L12-ordered Fe3Pt by DFT-PBEsol => lattice constant a 3.672 Å; vs measured: a = 3.727 Å